Relaxed structures from a DFT study of Cr on Si's site in Si2ON2 (Cmc21)

They can include metastable forms and reference structures, such as a clean host or a free molecule. Learned potentials proposed many of the starting structures, and made any amorphous part.

A periodic cell (CrN32O16Si31, charge -4, atomic moments summing to 3.2 μB), relaxed in r2SCAN with forces of up to 0.27 eV/Å left:
80
Lattice="8.8846 -5.5009 0 -8.8846 -5.5009 0 0 -5.5009 -9.712" pbc="T T T"
Si -1.277 -15.625 -9.711
Cr 1.001 -15.565 -9.654
Si 2.887 -12.962 -9.697
Si 2.835 -7.407 -9.696
O 4.45 -12.488 -9.553
O -4.436 -12.652 -9.542
O -0.018 -9.862 -9.499
N -2.485 -14.45 -8.97
N -1.966 -11.686 -8.984
N 1.93 -11.693 -8.967
N 6.971 -11.695 -9.033
N 2.517 -8.98 -8.975
N -2.532 -8.922 -9
N 2.627 -14.395 -8.921
N 1.946 -6.285 -8.903
O -0.268 -4.747 -8.087
Si -1.256 -6.066 -7.438
Si 1.575 -11.851 -7.296
Si -1.588 -11.817 -7.313
Si -5.956 -9.078 -7.314
Si 2.867 -9.076 -7.296
Si 6.019 -9.096 -7.318
Si -2.809 -8.971 -7.297
Si 1.593 -6.325 -7.294
O -0.013 -12.143 -7.06
O 4.435 -9.398 -7.069
O -4.368 -9.307 -6.95
O 0.093 -6.801 -6.791
N -2.513 -13.058 -6.556
N -1.918 -10.291 -6.577
N -2.379 -7.483 -6.595
N 2.472 -13.081 -6.515
N -6.801 -10.351 -6.491
N 1.952 -10.333 -6.538
N 6.801 -10.339 -6.457
N 2.55 -7.585 -6.516
Si -2.822 -7.392 -4.959
Si -1.567 -10.16 -4.896
Si 1.595 -10.182 -4.853
Si -6.008 -7.426 -4.868
Si 2.883 -7.435 -4.862
Si 6.025 -7.425 -4.882
Si -1.589 -4.682 -4.867
Si 1.601 -4.685 -4.879
O -4.419 -7.108 -4.677
O 0.008 -4.376 -4.668
O 0.012 -9.859 -4.644
O 4.458 -7.101 -4.595
N -1.949 -11.676 -4.164
N -2.488 -8.91 -4.158
N 1.957 -11.698 -4.125
N -6.412 -8.923 -4.096
N 2.515 -8.932 -4.119
N 6.406 -8.921 -4.102
N -1.949 -6.176 -4.09
N 1.97 -6.184 -4.092
Si -2.867 -9.095 -2.472
Si 7.277 -6.313 -2.461
Si 2.814 -9.11 -2.408
Si -7.355 -6.292 -2.424
Si -1.578 -6.336 -2.435
Si 1.598 -6.333 -2.425
Si -2.896 -3.574 -2.44
Si 2.837 -3.54 -2.427
O -0.042 -12.245 -2.333
O 4.422 -9.42 -2.219
O -4.467 -9.328 -2.245
O 0.008 -6.604 -2.204
N 1.841 -10.294 -1.8
N -2.048 -10.358 -1.747
N -6.437 -7.561 -1.668
N -2.479 -7.585 -1.699
N 2.517 -7.558 -1.685
N 6.366 -7.58 -1.712
N -1.967 -4.824 -1.687
N 1.946 -4.814 -1.677
Si -2.86 -7.48 -0.022
Si -1.608 -4.665 -0.014
Si 1.572 -4.687 -0.001
Si -2.867 -1.864 -0.027

A periodic cell (CrN32O16Si31, charge +2), relaxed in DD-RSH-CAM with forces of up to 0.38 eV/Å left:
80
Lattice="8.8846 -5.5009 0 -8.8846 -5.5009 0 0 -5.5009 -9.712" pbc="T T T"
Si -2.886 -12.912 -9.708
Si -1.57 -10.202 -9.706
Si 7.145 -10.165 -9.707
O -0.168 -15.288 -9.486
O 4.476 -12.698 -9.537
O -4.472 -12.587 -9.506
O 0.004 -9.936 -9.492
N -2.599 -14.42 -8.937
N 2.573 -14.403 -8.91
N -6.854 -11.69 -8.929
N -1.984 -11.684 -8.933
N 1.984 -11.697 -8.941
N 6.868 -11.668 -8.943
N -2.434 -8.933 -8.939
N 2.463 -8.949 -8.945
Si -1.573 -11.833 -7.272
Si 1.567 -11.827 -7.271
Si -2.807 -9.075 -7.275
Si 2.86 -9.087 -7.269
Si 5.985 -9.061 -7.256
Si -1.599 -6.306 -7.29
Si -5.952 -9.063 -7.178
O 0.003 -6.565 -7.18
Si 1.569 -6.327 -7.198
O 0.004 -12.12 -7.086
O -4.399 -9.357 -7.095
O 4.417 -9.34 -7.023
N -2.471 -13.076 -6.506
N 2.476 -13.074 -6.508
N -6.886 -10.325 -6.512
N -1.947 -10.334 -6.505
N 1.958 -10.331 -6.52
N 6.896 -10.323 -6.521
N -2.437 -7.58 -6.511
N 2.465 -7.58 -6.511
Si 1.567 -10.178 -4.862
Si -2.851 -7.43 -4.852
Si 2.887 -7.42 -4.853
Si -1.584 -4.684 -4.858
Si -1.568 -10.181 -4.841
Si -5.998 -7.427 -4.847
Si 6.031 -7.43 -4.843
Si 1.563 -4.677 -4.839
O -4.432 -7.169 -4.653
O -0.003 -4.421 -4.667
O 0.008 -9.91 -4.614
O 4.451 -7.163 -4.628
N -1.964 -11.677 -4.081
N 1.978 -11.68 -4.102
N -6.429 -8.921 -4.095
N -2.465 -8.925 -4.087
N 2.474 -8.923 -4.103
N 6.432 -8.926 -4.087
N -1.977 -6.173 -4.086
N 1.977 -6.176 -4.096
Si 2.95 -9.012 -2.484
Si -7.322 -6.395 -2.478
Si -2.89 -9.057 -2.436
Si -1.583 -6.333 -2.425
Si 1.548 -6.329 -2.443
Si 7.287 -6.3 -2.42
Si -2.818 -3.58 -2.427
Si 2.858 -3.606 -2.446
O 0.004 -11.974 -2.171
O -4.463 -9.319 -2.215
O 4.476 -9.34 -2.202
O -0.008 -6.621 -2.219
N 2.098 -10.369 -1.693
N -2.052 -10.332 -1.658
N -6.451 -7.606 -1.665
N -2.487 -7.574 -1.654
N 2.452 -7.594 -1.663
N 6.464 -7.594 -1.659
N 1.975 -4.851 -1.662
N -1.962 -4.84 -1.654
Si 2.92 -7.348 -0.039
Si 1.56 -4.703 -0.005
Cr -7.409 -4.612 -0.026
Si -2.822 -1.956 -0.005
Si 2.909 -2.022 -0.039
